Simulation summary

TiTa2(10-11) surface (space group P-3m1, No. 164) by r2SCAN+rVV10 -> work function 3.61 eV
2H-MoTe2 by DD-r2SCANH with spin-orbit coupling -> theoretical band gap 1.14 eV [observed: band gap 0.83 eV (2H hexagonal)]
Li5CuO3 (space group Pm, No. 6), spin polarization neglected by r2SCAN+U -> energy of formation -1.71 eV per atom
C38-type MnAlGe by r2SCAN -> net moment 0.80 μB per atom [observed: net moment 0.567 μB/atom (extrapolated to 0 K, by magnetisation measurements, on a single crystal)]
In2Pb (space group P-3m1) by PBEsol -> shear modulus 5 GPa, Young's modulus 15 GPa
SrPd3Sb5 (space group P6/mmm), no spin by r2SCAN -> energy of formation -0.36 eV per atom
2H delafossite AuAlO2 by r2SCAN+rVV10 -> bulk modulus 201 GPa
stannite Cu2HgSiTe4 (space group I-42m, No. 121), temperature: 600, bands: hse06, carriers: electrons, doping: 19 by strained cells' stresses (r2SCAN) -> longitudinal modulus, as AMSET was given it 86 GPa